Compound & Symmetry & Case & Theory & Remark & Result & measured \\
\hline
CoSi2V5 & P-4m2, no. 115 & - & HSE06 hybrid DFT & - & density of electronic states g(E) within roughly 0.2 eV on either side of the Fermi level 0.504 states/eV per atom & - \\
HfTa2Se4 & C2/m & - & r2SCAN meta-GGA & - & density of electronic states g(E) within roughly 0.2 eV on either side of the Fermi level 0.550 states/eV per atom & - \\
ZrS & F-43m & - & MS0 & - & density of electronic states g(E) within roughly 0.2 eV on either side of the Fermi level 1.085 states/eV per atom; average v_F 3.644 10⁵ m/s; energy relative to the P4/nmm phase 527.4 meV/atom & - \\
CuFeHf4P2 & Pm, no. 6 & +3% strain applied along the [001] axis & HSE06 hybrid DFT & - & density of electronic states g(E) within roughly 0.2 eV on either side of the Fermi level 0.348 states/eV per atom & - \\
B6Ta2W & R-3m, no. 166 & +1% strain applied along the [11-20] axis & DFT (PBEsol) & - & density of electronic states g(E) within roughly 0.2 eV on either side of the Fermi level 0.388 states/eV per atom; E(ε) − E(0) 1.324 meV/atom; applied uniaxial stress (σ > 0 for tension) 4.620 GPa & - \\
Mn3Pt & Pm-3m, no. 221 & all spins aligned parallel & DFT-LDA & - & density of electronic states g(E) within roughly 0.2 eV on either side of the Fermi level 1.528 states/eV per atom; average v_F 2.921 10⁵ m/s; spin polarisation near the Fermi level 8.96 %; largest atomic spin magnetic moment 0.269 μB & Mn3Pt (Pm-3m): ordered moment 3 μB (for Mn, give or take 0.3, at 77 K, by neutron diffraction, on a powder) \\
HfNi4S4 & I-42m, no. 121 & - & HSE12 & - & density of electronic states g(E) within roughly 0.2 eV on either side of the Fermi level 0.493 states/eV per atom & - \\
Sc4PtAu2Ga & R-3m & on the lattice of Sc4PtCu2Ga & HSE12s & - & density of electronic states g(E) within roughly 0.2 eV on either side of the Fermi level 0.461 states/eV per atom & - \\
Hf4N3 & R-3m, no. 166 & +1.5% (0001) biaxial strain & DFT (PBEsol) & - & density of electronic states g(E) within roughly 0.2 eV on either side of the Fermi level 0.386 states/eV per atom; E(ε) − E(0) 8.487 meV/atom; mean biaxial stress (tension positive) 6.866 GPa & - \\
AsC2Fe4Se & P-6m2, no. 187 & - & GAM & doubtful: it relaxed to a cell whose proportions differ from the given one's by over 8% & density of electronic states g(E) within roughly 0.2 eV on either side of the Fermi level 0.843 states/eV per atom; spin polarisation near the Fermi level -61.53 %; largest atomic spin magnetic moment 2.176 μB & - \\
HfW2CrN2 & P4mm & - & HSE06 hybrid DFT & - & density of electronic states g(E) within roughly 0.2 eV on either side of the Fermi level 0.227 states/eV per atom & - \\
GeNiTi & P-62m, no. 189 & +1.6% biaxial (10-10) strain at constant perpendicular cell length & r2SCAN meta-GGA & - & density of electronic states g(E) within roughly 0.2 eV on either side of the Fermi level 0.623 states/eV per atom; E(ε) − E(0) 7.883 meV/atom; mean biaxial stress (tension positive) 5.792 GPa & - \\
Al5Co2Ti & P2/m, no. 10 & - & DFT (PBEsol) & - & density of electronic states g(E) within roughly 0.2 eV on either side of the Fermi level 0.618 states/eV per atom; modulus of rigidity (Hill average) 60.29 GPa; E_VRH 157.3 GPa; Poisson's ratio from the Hill-averaged bulk and shear moduli 0.305; polycrystalline longitudinal elastic wave velocity v_l 6.854 km s⁻¹; isotropic aggregate V_S 3.631 km s⁻¹ & - \\
palladium metaarsenate & P-31m, no. 162 & +0.5% (10-10) biaxial strain & AM05 & - & density of electronic states g(E) within roughly 0.2 eV on either side of the Fermi level 0.446 states/eV per atom & - \\
PdAuAg2Sn6 & P2 & +1.6% uniaxial strain along [100] & mBEEF & - & density of electronic states g(E) within roughly 0.2 eV on either side of the Fermi level 0.395 states/eV per atom & - \\
FeB-type manganese monoboride & Pnma, no. 62 & +1.5% (010) biaxial strain & DFT-LDA & - & density of electronic states g(E) within roughly 0.2 eV on either side of the Fermi level 0.754 states/eV per atom; spin polarisation near the Fermi level 38.88 %; largest atomic spin magnetic moment 1.804 μB & - \\
NbPtS3Se & P3m1, no. 156 & - & HSE06 hybrid DFT & - & density of electronic states g(E) within roughly 0.2 eV on either side of the Fermi level 0.321 states/eV per atom & - \\
CmPt2 & Fd-3m, no. 227 & pressure: 12 GPa & DFT-LDA & - & density of electronic states g(E) within roughly 0.2 eV on either side of the Fermi level 0.523 states/eV per atom; spin polarisation near the Fermi level -21.54 %; largest atomic spin magnetic moment 6.567 μB & - \\
Hf2MgN & C2/m, no. 12 & - & WC & - & density of electronic states g(E) within roughly 0.2 eV on either side of the Fermi level 0.632 states/eV per atom; average v_F 3.464 10⁵ m/s & - \\
BaFeGeO6 & P312, no. 149 & in the unit cell of BaRuGeO6 & vdW-DF-C09 & - & density of electronic states g(E) within roughly 0.2 eV on either side of the Fermi level 0.571 states/eV per atom; spin polarisation near the Fermi level 63.27 %; largest atomic spin magnetic moment 1.878 μB & - \\
Pb2Se3 & R-3c, no. 167 & +1% biaxial (0001) strain at constant perpendicular cell length & DFT-LDA & - & density of electronic states g(E) within roughly 0.2 eV on either side of the Fermi level 0.910 states/eV per atom & - \\
LaNiSn & P63/mmc, no. 194 & - & rMS-RPBEl & - & density of electronic states g(E) within roughly 0.2 eV on either side of the Fermi level 1.255 states/eV per atom & - \\
tin monophosphide & R-3m, no. 166 & - & r2SCAN+rVV10 & - & density of electronic states g(E) within roughly 0.2 eV on either side of the Fermi level 0.040 states/eV per atom & - \\
ordered Mg0.5Zn0.5Pt3 & Fm-3m, no. 225 & - & rVV10 & - & density of electronic states g(E) within roughly 0.2 eV on either side of the Fermi level 0.969 states/eV per atom & - \\